Compound  Symmetry  Case  Method  Remark  Volume [Å^3/atom]  experiment
zinc-blende CdTe  F-43m  -  MACE-MPA-0 (machine-learned potential)  -  37  volume = 34.01 Å³/atom (diffraction)
ordered In₀.₅Ga₀.₅N  R3m  -  GFN1-xTB (tight binding)  -  15  -
CaPb3  Pm-3m  -  PET-OMAD-S (machine-learned potential)  -  29  volume = 29.25 Å³/atom (diffraction)
lutetium arsenate  I4₁/amd  -  PET-OMAD-S (machine-learned potential)  -  13  volume = 12.53 Å³/atom (diffraction)
zinc-blende ZnSe  F-43m  -2% uniaxial strain along [111]  Stillinger-Weber (force field)  -  23  unstrained ZnSe (F-43m): volume = 22.55 Å³/atom (diffraction)
B1 yttrium arsenide  -  -  LDA  -  23  volume = 24.21 Å³/atom (diffraction)
B20 cobalt monosilicide  -  at p = 3 GPa  LDA  -  10  -
KO3Cl phase II  R3m  -  revPBE  doubtful: it relaxed to a cell whose proportions differ from the given one's by over 8%  20  KO3Cl (P21/m): volume = 17.05 Å³/atom (diffraction)
layered lithium cobalt oxide  -  +0.75% equibiaxial strain in (0001)  PET-OMAD-S (machine-learned potential)  -  8  unstrained LiCoO2 (R-3m): volume = 8.06 Å³/atom (diffraction)
silica  I4₁/amd  -  BKS (force field)  -  8  SiO2 (P3121): volume = 12.56 Å³/atom (diffraction)
CaCd₂P₂  P-3m1  -1.2% equibiaxial strain in (0001)  LDA  -  21  unstrained CaCd2P2 (P-3m1): volume = 22.28 Å³/atom (diffraction)
NaNCO  R3m  +2% equibiaxial strain in (11-20)  vdW-DF  -  15  unstrained NaNCO (R3m): volume = 13.93 Å³/atom (diffraction)
Ag  Fm-3m  -0.75% biaxial strain in the (001) plane  PBEsol+SOC  doubtful: the k-mesh, or the interpolation on it, may be too coarse  17  unstrained Ag (Fm-3m): volume = 17.06 Å³/atom (diffraction)
Mg₂TiSnO₆  R3  -  PBEsol  -  11  -
ordered Si₀.₂₅Ge₀.₇₅O₂  Immm  -  rigid-ion Morse (force field)  -  9  -
ordered Ga₀.₅Al₀.₅N  R3m  +0.8% equibiaxial strain in (0001)  rev-vdW-DF2  -  11  -
Sr4S3O  Pm-3m  -  PBE  -  26  -
NaCl-type scandium monoselenide  -  -  PBE  -  21  volume = 20.09 Å³/atom (diffraction)
LiAlSi  F-43m  -2% biaxial strain in the (110) plane  MACE-MPA-0 (machine-learned potential)  -  17  unstrained LiAlSi (F-43m): volume = 17.38 Å³/atom (diffraction)
Ti₂AlC MAX phase  P6₃/mmc  +1.5% equibiaxial strain in (0001)  PBE  -  14  -
ordered Sn₀.₂₅Si₀.₇₅  P-4m2  +0.75% equibiaxial strain in (001)  PBE  -  24  -
ScAlN2  P3m1  -3% biaxial strain in the (0001) plane  PBE  -  12  -
TaWN  P3m1  -  PET-MAD-S 1.6 (machine-learned potential)  -  13  -
211 MAX phase Nb₂AlC  -  -  PET-OMAD-S (machine-learned potential)  -  14  -